Simulation summary

HSE06@PBE predicts that CdGa$_2$GeN$_4$ (I$\bar{4}$) (+0.75% (001) biaxial strain) has a calculated band gap of 2.04 eV.
WC gives Pt$_3$NiSi$_4$ (Pm) a density of states N(E) averaged over approximately E$_F$ ± 0.2 eV of 0.263 states/eV per atom.
PET-OMat-S (machine-learned potential) gives Zn8SSe4Te3 (P3m1) an elastic modulus C$_{44}$ of 19.84 GPa, a Poisson's ratio (Voigt–Reuss–Hill average) of 0.300, a longitudinal wave velocity of the polycrystalline aggregate of 3.989 km s⁻¹, a speed of sound (shear waves, polycrystal) of 2.132 km s⁻¹ and a Debye temperature (elastic) of 241.2 K.
MACE-MPA-0 (machine-learned potential) gives Cr$_4$CN$_3$ (Pm$\bar{3}$m) (remark: not the ground state) a longitudinal wave velocity of the polycrystalline aggregate of 7.266 km s⁻¹, a speed of sound (shear waves, polycrystal) of 3.911 km s⁻¹ and a Debye temperature (elastic) of 644.5 K.
rev-vdW-DF2 predicts that a 2D form of ordered GeSe$_{0.5}$Te$_{0.5}$ has a hole effective mass (harmonic mean over directions) of 0.127 m_0.
DFT (PBEsol) predicts that Tl$_3$Pb (P6$_3$/mmc) has a density of states N(E) averaged over approximately E$_F$ ± 0.2 eV of 0.506 states/eV per atom.
LAK predicts that CoPd2NiGe4 (Pm) (-0.75% uniaxial strain along [001]) has a density of states N(E) averaged over approximately E$_F$ ± 0.2 eV of 0.278 states/eV per atom.
SCAN predicts that 2H-copper aluminum dioxide (+2% biaxial (0001) strain at constant perpendicular cell length) has a calculated E$_g$^dir of 2.886 eV.
r2SCAN+D3(BJ) gives Hf$_3$Zr$_2$S$_3$Se$_7$ (P3m1) an a-axis lattice constant of 3.728 angstrom, a unit-cell parameter c of 30.49 angstrom, a mass per unit volume of 6.186 g/cm^3, a ⟨d$_{NN}$⟩ of 2.634 angstrom, a d$_{min}$(Hf–first shell) of 2.549 angstrom and a first-shell Hf bond distance (max.) of 2.675 angstrom.
DFT (PBE) predicts that Mn$_2$NBr (R$\bar{3}$m) (remark: not the ground state) has a magnetic moment of 1.40 μ_B/atom.
DFT (PBEsol) predicts that CuBiTe$_2$ (R$\bar{3}$m) has an E$_f$ of -0.06 eV/atom. Experimentally, CuBiTe2 (phase not stated) has a formation enthalpy of -61.3 kJ/mol (298 K, EMF).
SevenNet-0 (machine-learned potential) gives titanium orthosilicate (C2) (remark: without LO-TO splitting) a highest phonon wavenumber at q = 0 (without LO–TO splitting) of 1179 cm^-1.
DFT (LDA) predicts that AgCrSSe (R3m) ([0001] axis strained by +1.5%, remaining dimensions unchanged) has a magnetic moment of 0.75 μ_B/atom.
DFT (PBE) gives ZnAl$_6$SiN$_8$ (Pm) (+1.5% biaxial (010) strain at constant perpendicular cell length) a static dielectric constant of 9.6.
DFT (PBE) gives CuInS2 (R-3m) a mean atomic volume of 18.2 Å3/atom. Measurements on CuInS2 (I-42d) find a volume of 21.20 Å³/atom (diffraction).
EAM (force field) gives CoNi$_2$Cu$_2$ (R3m) (-0.5% (0001) biaxial strain) a strain energy per atom of 0.597 meV atom⁻¹ and a ⟨σ$_∥$⟩ (tension positive) of -1.716 GPa.
DFT (PBEsol) gives L10 iron platinum a density of states N(E) averaged over approximately E$_F$ ± 0.2 eV of 0.647 states/eV per atom, an average v$_F$ of 5.147 10⁵ m/s, a spin polarization near the Fermi level of -34.86 %, a VRH shear modulus G of 110.3 GPa, an E$_{Hill}$ of 285.9 GPa and an elastic modulus C$_{11}$ of 445.4 GPa.
MACE-MPA-0 (machine-learned potential) predicts that W$_2$TeO$_9$ (P$\bar{3}$m1) has a lowest Γ-point phonon frequency excluding acoustic modes (imaginary reported as negative) of 72.56 cm^-1.
PBE+U gives EuRhAl$_4$ (Pmma) a calculated lowest unoccupied minus highest occupied band energy on the Brillouin-zone sampling grid (can exceed the band gap, 0 if smaller than 0.1 eV) of 0.00 eV.
PET-OMAD-S (machine-learned potential) gives rock-salt calcium monosulfide (Fm$\bar{3}$m) (uniaxial strain ∥ [001]: +2%) a strain energy per atom of 3.238 meV atom⁻¹ and a uniaxial stress (tension positive) of 2.240 GPa.
PET-OMat-S (machine-learned potential) gives grattarolaite (Fe$_3$PO$_7$) (remark: not the ground state) a mean atomic volume of 12.1 Å3/atom. In experiments on it, the volume is 11.54 Å³/atom (diffraction).
LAK predicts that ZrGa$_3$ (Pm$\bar{3}$m) (remark: doubtful) has a density of states N(E) averaged over approximately E$_F$ ± 0.2 eV of 0.458 states/eV per atom and an average v$_F$ of 7.459 10⁵ m/s.
HSE06@PBE gives ordered Ga$_{0.5}$Al$_{0.5}$N (P3m1) (+0.8% (0001) biaxial strain) a calculated E$_g$^dir of 3.879 eV.
PET-MAD-S 1.6 (machine-learned potential) gives Zr$_4$Ta$_3$N$_7$ (C2/m) a mean atomic volume of 11.5 Å3/atom.